MACE-MPA-0 (machine-learned potential) gives α-PbO2-type germanium dioxide (#60) a volume of 9.6 Å³/atom. Experimentally, GeO2 (P42/mnm) has a volume of 9.22 Å³/atom (diffraction).